Computed values

We ran SCAN on a 2D sheet of ZnCl2 and found that its electron affinity is 2.85 eV.
We ran MACE-MPA-0 (machine-learned potential) on Ta2HfNbCo6Ge2 [P3m1] and found that its E_form is -0.37 eV/atom.
When GaAs is calculated with Tersoff (force field), the G_VRH is 38.61 GPa, the E_Hill is 98.58 GPa, the elastic stiffness c11 is 123.9 GPa, the elastic stiffness c12 is 48.32 GPa and the elastic stiffness c44 is 39.18 GPa. Experimentally, GaAs (F-43m) has a shear modulus of 46.6 GPa, a Young's modulus of 120 GPa (zincblende), a C11 of 118.8 GPa (single crystal, 300 K), a C12 of 53.8 GPa (zincblende, 300 K, recommended value) and a C44 of 59.4 GPa (zinc blende).
We ran DFT (PBEsol) on HfTaC2 [P4/mmm] and found that its electronic DOS in a window of about ±0.2 eV centered on the Fermi energy is 0.268 states/eV per atom and its mean Fermi velocity ⟨v_F⟩ is 8.022 10⁵ m/s.